Computed values

According to LDA, Cs3AgTe [P63/m] (-1% uniaxial strain along [0001]) has a theoretical band gap of 0.00 eV.
According to r2SCAN+D4, Bi₂Se₂IBr [No. 6] (+2.4% uniaxial strain along [001]) has a theoretical band gap of 1.50 eV.
At the revTPSS level, 2H-copper gallium oxide shows a theoretical band gap of 0.94 eV. In experiments on CuGaO2 (delafossite), the optical gap is 3.6 eV (direct absorption edge).
At the HSEsol level, half-Heusler HfRuSb shows a theoretical band gap of 0.00 eV.
At the LDA level, Y₂PtTe [No. 166] shows a theoretical band gap of 0.00 eV.
At the r2SCAN+SOC level, In₃Se₂SF₃ [No. 155] shows a theoretical band gap of 1.21 eV.
According to HISS+SOC, La₂AgCd₃ [No. 187] has a theoretical band gap of 0.00 eV.
According to evGW0@r2SCAN, Al5C3N [P63mc] (+3% biaxial strain in the (10-10) plane) has a theoretical band gap of 1.32 eV. When unstrained Al5C3N (alloy, P63/mmc) is measured, the band gap is 2.2 eV.
At the DD-r2SCANH level, BeCd2S2Se [Imm2] shows a theoretical band gap of 2.79 eV.
At the HSE06 level, Sr₃SSe₂ [No. 164] shows a theoretical band gap of 3.14 eV.
According to HISS, InSb₃STe₅ [No. 6] (on the lattice of BiSb3STe5) has a theoretical band gap of 0.58 eV.
At the rVV10 level, Mo₃S₃Se₂Te [No. 8] (+0.75% biaxial strain in the (001) plane) shows a theoretical band gap of 0.72 eV.
At the r2SCAN+SOC level, MgO [P42/mnm] shows a theoretical band gap of 4.15 eV. Experiment gives MgO (Fm-3m) a band gap of 7.7 eV (approximate).
According to HSE06, MgCd₂Hg₂Te₅ [No. 160] (+2% biaxial strain in the (0001) plane, other dimensions held) has a theoretical band gap of 0.71 eV.
According to HSE06, PdPtNi₂GeSi [No. 99] has a theoretical band gap of 0.00 eV.
According to r2SCAN+SOC, Sc2Pd2CuAu [Amm2] has a theoretical band gap of 0.00 eV.